Calculated properties

- KAlO2 (potassium metaaluminate) in P63/mmc, hexagonal: RPA@r²SCAN E_form -2.7 eV per atom; vs expt.: KAlO2 (Pbca): formation enthalpy -1141 kJ/mol (298 K)
- ordered IrSn0.5Ge0.5 in P-6m2, hexagonal, 3 + 3 superlattice: r2SCAN E_form -0.2 eV per atom
- HfVFeNi in P4mm: RPA@r²SCAN E_form -0.2 eV per atom
- Ti6TaNb in Pmm2, 1 + 1 superlattice: LAK (remark: doubtful: it includes the strain energy of another functional's geometry) E_form 0.1 eV per atom
- BaCaPb in Pnma, orthorhombic: PBEsol+D3 (remark: doubtful: it includes the strain energy of another functional's geometry) E_form -0.7 eV per atom
- AsNbSi in P4/nmm, tetragonal: r2SCAN E_form -0.7 eV per atom
- Cs3Rb3Se5Te in P31m, trigonal, 1 + 1 superlattice: WC (remark: doubtful: it includes the strain energy of another functional's geometry) E_form -1.0 eV per atom
- CoRhPt4 in Cmmm, 1 + 1 superlattice: PET-OMat-S (machine-learned potential) E_form -0.1 eV per atom
- AlNbPd2 in P63/mmc, hexagonal: r2SCAN E_form -0.5 eV per atom
- Hf2RuTa2W in P4/mmm, tetragonal, 1 + 1 superlattice: OFR2 (remark: doubtful: it includes the strain energy of another functional's geometry) E_form -0.3 eV per atom
- Ce2NiZn3 in Pmm2, orthorhombic: r2SCAN (remark: doubtful: it includes the strain energy of another functional's geometry) E_form -0.3 eV per atom
- Ba2MgCu3Sb2P2 in Pmm2, 1 + 1 superlattice: LDA (remark: doubtful: it includes the strain energy of another functional's geometry) E_form -0.6 eV per atom
- HfMoN2V2 in Imm2, orthorhombic: r²SCAN+rVV10 (remark: doubtful: it includes the strain energy of another functional's geometry) E_form -0.9 eV per atom
- SSc2Sn in R-3m, rhombohedral: PET-MAD-S 1.6 (machine-learned potential) E_form -1.4 eV per atom
- A15 triniobium germanide in Pm-3n, cubic: r2SCAN E_form -0.3 eV per atom
- Ti2WAl2Ga in C2/m: LDA (remark: doubtful: it includes the strain energy of another functional's geometry) E_form -0.2 eV per atom
- ordered Sr0.5Ca0.5NbO3 in P4/mmm, tetragonal, 1 + 1 superlattice: PBEsol E_form -2.9 eV per atom
- AlCu2Sc4Zn in R-3m, rhombohedral: MACE-MPA-0 (machine-learned potential) E_form -0.3 eV per atom
- TiZrSSe3 in Pm: rev-vdW-DF2 E_form -1.3 eV per atom
- Ni3Rh in I4/mmm, tetragonal: PET-OMat-S (machine-learned potential) E_form 0.0 eV per atom
- Co2Ga3Mg2 in C2/m, monoclinic: PBEsol E_form -0.2 eV per atom
- LiCuGeSe3 in P1, 2 + 2 superlattice: r2SCAN (remark: doubtful: it includes the strain energy of another functional's geometry) E_form -0.6 eV per atom
- scheelite-type yttrium orthotantalate: mBEEF (remark: doubtful: it includes the strain energy of another functional's geometry) E_form -3.5 eV per atom; vs expt.: YTaO4 (M' monoclinic, P2/c): formation enthalpy -2067 kJ/mol, or -3.571 eV/atom (powder, 298 K, oxide melt solution calorimetry with literature oxide enthalpies)
- ZrTiGe2O8 in I-4m2, 1 + 1 superlattice: TM (remark: doubtful: it includes the strain energy of another functional's geometry) E_form -2.5 eV per atom